We ran DD-PBE0 on CaB2N3H13 (P2_1/c) and found that its calculated largest gap near EF is 7.962 eV and its calculated ε(lowest unoccupied) − ε(highest occupied) is 7.962 eV.

We ran HISS on ReMg7C12 (Cm) (distant pair) and found that its calculated largest gap near EF is 0.287 eV and its calculated ε(lowest unoccupied) − ε(highest occupied) is 0.000 eV.

We ran HSE06 on CrLaO4 (P2_1/c) (remark: doubtful) and found that its calculated largest gap near EF is 2.293 eV.

When a neutral Zn-on-Ca antisite in CaZnSbH (P3m1) (36-atom cell) is calculated with LC-ωPBE, the calculated largest gap near EF is 4.528 eV and the calculated ε(lowest unoccupied) − ε(highest occupied) is 4.528 eV.

When the neutral S vacancy (site 2 of 2) in Cd5S3Se2 (Immm) (supercell size: 30 atoms) is calculated with HSE06, the calculated largest gap near EF is 0.548 eV and the calculated ε(lowest unoccupied) − ε(highest occupied) is 0.000 eV.

We ran HSE06 on C substituting for N (4-fold site) in LaTaN2O (Pmc21) (1 in 16) (remark: doubtful) and found that its calculated largest gap near EF is 1.007 eV. When undoped LaTaN2O (perovskite) is measured, the optical gap is 2.0 eV (powder, 298 K, diffuse reflectance onset).

We ran r²SCAN on double perovskite WCdBa2O6 and found that its calculated largest gap near EF is 3.527 eV and its calculated ε(lowest unoccupied) − ε(highest occupied) is 3.527 eV.

When the neutral N vacancy (site 4 of 6) in AlGa2N3 (Pm) (supercell size: 48 atoms) is calculated with HSE06, the calculated largest gap near EF is 2.387 eV, the calculated ε(lowest unoccupied) − ε(highest occupied) is 0.637 eV, the net spin magnetisation per cell is 1 μB and the maximum atom-resolved spin moment is 0.098 μB. When AlGa2N3 (alloy, P63mc) is measured, the band gap is 4.09 eV (film, photoluminescence peak).

When a neutral Sc-on-Mg antisite defect in CrScMgS4 (Imma) (supercell size: 28 atoms) is calculated with r²SCAN, the calculated largest gap near EF is 1.174 eV and the calculated ε(lowest unoccupied) − ε(highest occupied) is 0.000 eV.

We ran PBEsol on the neutral Zn vacancy in ZnTlCl3 (C2/m) (supercell size: 30 atoms) and found that its calculated largest gap near EF is 3.186 eV and its calculated ε(lowest unoccupied) − ε(highest occupied) is 0.135 eV.

When Si substituting for C in RbCrC2O6 (R-3) (1 in 8) is calculated with evGW@r²SCAN, the calculated largest gap near EF is 6.483 eV and the calculated ε(lowest unoccupied) − ε(highest occupied) is 6.483 eV.

We ran HSE06 on As substituting for P in Cd3PCl3 (Pm) (1 in 4) and found that its calculated largest gap near EF is 2.026 eV and its calculated ε(lowest unoccupied) − ε(highest occupied) is 2.026 eV. Experiment gives undoped Cd3PCl3 (phase not stated) an optical gap of 2.7 eV (UV-visible absorption).

When a neutral Te-on-Se antisite (site 2 of 3) in In8Te4Se3S (P3m1) (48-atom cell) is calculated with HSE06+D3(BJ), the calculated largest gap near EF is 0.436 eV and the calculated ε(lowest unoccupied) − ε(highest occupied) is 0.436 eV.

We ran HSE06 on neutral Cu in an interstitial position in CdRb2Cl2Br2 (I4/mmm) (supercell size: 35 atoms) and found that its calculated largest gap near EF is 2.243 eV and its maximum atom-resolved spin moment is 0.082 μB.

We ran DD-RSH-CAM on neutral interstitial Rh in half-Heusler RhHfAs (supercell size: 24 atoms) (remark: doubtful: the moment doesn't fit the electron count, so bands are partly filled on this k-mesh) and found that its calculated largest gap near EF is 0.519 eV, its calculated ε(lowest unoccupied) − ε(highest occupied) is 0.000 eV, its net spin magnetisation per cell is 1.25 μB and its maximum atom-resolved spin moment is 0.768 μB.

We ran HSE06+D3(BJ) on Y on the Zr site in ZrS2 (P6_3mc) (1 out of 8) and found that its calculated largest gap near EF is 1.499 eV and its calculated ε(lowest unoccupied) − ε(highest occupied) is 0.000 eV. In the lab, undoped ZrS2 (1T, P-3m1) shows a band gap of 1.7 eV.

When the neutral Se vacancy (site 3 of 4) in Hg4CdSSe4 (Imm2) (supercell size: 30 atoms) is calculated with HSE06, the calculated largest gap near EF is 1.174 eV and the calculated ε(lowest unoccupied) − ε(highest occupied) is 1.174 eV.

When a neutral O vacancy in Rb2K2OBr2 (I4/mmm) (35-atom cell) is calculated with SCAN0, the calculated largest gap near EF is 1.811 eV.

When Al on the In site (site 2 of 2) in Ga2In2ScN5 (Cm) (1 out of 6) is calculated with HSE06, the calculated largest gap near EF is 2.456 eV and the calculated ε(lowest unoccupied) − ε(highest occupied) is 2.456 eV.

We ran r²SCAN on I on the Te site in HgCd2MgTe4 (I-4) (1 out of 16) and found that its calculated largest gap near EF is 1.123 eV and its calculated ε(lowest unoccupied) − ε(highest occupied) is 0.000 eV.

When Hf on the Bi site (site 2 of 2) in BiY3O7 (P-1) (1 out of 4) is calculated with HISS, the calculated largest gap near EF is 3.197 eV, the calculated ε(lowest unoccupied) − ε(highest occupied) is 3.197 eV, the net spin magnetisation per cell is 1 μB and the maximum atom-resolved spin moment is 0.482 μB.

When the neutral Tl vacancy in TlBr (Cmcm) (supercell size: 24 atoms) is calculated with MGGAC, the calculated largest gap near EF is 2.634 eV and the calculated ε(lowest unoccupied) − ε(highest occupied) is 0.000 eV. Experimentally, undoped TlBr (Pm-3m) has a band gap of 2.8 eV.

We ran HSE06 on the neutral Rb vacancy in Be4RbAs3 (P4/mmm) (supercell size: 32 atoms) and found that its calculated largest gap near EF is 1.055 eV and its calculated ε(lowest unoccupied) − ε(highest occupied) is 0.000 eV.

When In3BN4 (P6_3mc) is calculated with HISS, the calculated largest gap near EF is 1.952 eV and the calculated ε(lowest unoccupied) − ε(highest occupied) is 1.952 eV.

When a neutral Se-on-Te antisite defect (site 3 of 6) in Bi4Sb2Se3Te6 (P3m1) (supercell size: 60 atoms) is calculated with vdW-DF-cx, the calculated largest gap near EF is 0.254 eV and the calculated ε(lowest unoccupied) − ε(highest occupied) is 0.254 eV.

When Zn on the In site (5-fold site) in In2Mg3O6 (R3m) (1 out of 6) is calculated with B3LYP, the calculated largest gap near EF is 1.751 eV, the calculated ε(lowest unoccupied) − ε(highest occupied) is 1.750 eV, the net spin magnetisation per cell is 1 μB and the maximum atom-resolved spin moment is 0.699 μB.

We ran LDA on a neutral Sn-on-Se antisite defect (next to 1 Sn and 2 Te) in a sheet of Sn2TeSe6 (supercell size: 27 atoms) and found that its calculated largest gap near EF is 0.673 eV and its calculated ε(lowest unoccupied) − ε(highest occupied) is 0.673 eV.

We ran LDA on a neutral S-on-Pb antisite defect (next to 4 S and 2 Se) in Pb4S3Se (Cmmm) (supercell size: 32 atoms) and found that its calculated largest gap near EF is 0.274 eV and its calculated ε(lowest unoccupied) − ε(highest occupied) is 0.274 eV.

We ran PBEsol on Se on the Ga site in wolframite-type TaGaO4 (1 out of 4) and found that its calculated largest gap near EF is 1.943 eV and its calculated ε(lowest unoccupied) − ε(highest occupied) is 0.292 eV. When undoped TaGaO4 (P2/c) is measured, the band gap is 4.61 eV (powder, diffuse reflectance).

When N on the O site (next to 1 Mo and 2 Ni) in wolframite-type MoNiO4 (P2/c) (1 out of 16) is calculated with HSE06 (remark: not the ground state), the calculated largest gap near EF is 1.505 eV, the calculated ε(lowest unoccupied) − ε(highest occupied) is 0.535 eV, the net spin magnetisation per cell is 7 μB and the maximum atom-resolved spin moment is 1.696 μB. In experiments on undoped MoNiO4 (P2/c), the band gap is 1.7 eV (polycrystal, 295 K, optical reflectance edge).

When the neutral Ag vacancy in AuAgRb2H6 (I4/mmm) (supercell size: 40 atoms) is calculated with HSE06 (remark: doubtful: the run may have ended in a false, metastable or unconverged electronic or spin state), the calculated largest gap near EF is 1.254 eV, the calculated ε(lowest unoccupied) − ε(highest occupied) is 1.014 eV and the maximum atom-resolved spin moment is 0.124 μB.

When Sb substituting for Si in K2NiF4-type Ca2SiO4 (I4/mmm) (1 in 5) is calculated with PBE0, the calculated largest gap near EF is 3.435 eV, the calculated ε(lowest unoccupied) − ε(highest occupied) is 1.816 eV, the net spin magnetisation per cell is 1 μB and the maximum atom-resolved spin moment is 0.396 μB.